| Compound | Space group | experiment | Theory | Theoretical VBM–CBM gap [eV] |
|---|---|---|---|---|
| orthorhombic N4Nb2Zr | Cmcm | - | DFT (r2SCAN) | 0.00 |
| hexagonal C2GeZr3 | P63/mmc | - | hybrid DFT (HSE06) | 0.00 |
| tetragonal Lu16NbO64V15 | I-4m2 | - | hybrid DFT (HSE06) | 4.53 |
| monoclinic AlCdSSb | Cc | - | hybrid DFT (HSE06) | 1.63 |
| Mn13Fe2 | P-421m | - | DFT (r2SCAN) | 0.00 |
| tetragonal CdP2 | - | band gap 2.02 eV (single crystal, 293 K) | hybrid DFT (HSE06) | 2.15 |
| triclinic Cd3Pt(H2PO3)8·4H2O | P1 | - | r2SCAN+rVV10 | 1.89 |
| tetragonal Cu2GaInS4 | I-4 | - | hybrid DFT (HSE06) | 1.71 |
| Mg2AuBS4 | I-42m | - | hybrid DFT (HSE06) | 2.37 |
| triclinic AsCdGePSn | P1 | - | hybrid DFT (HSE06) | 0.65 |
| tetragonal BeCu2Se4Si | I-4 | - | DFT (r2SCAN) | 1.58 |
| trigonal S4Te2Zr3 | P3m1 | - | hybrid DFT (HSE06) | 0.08 |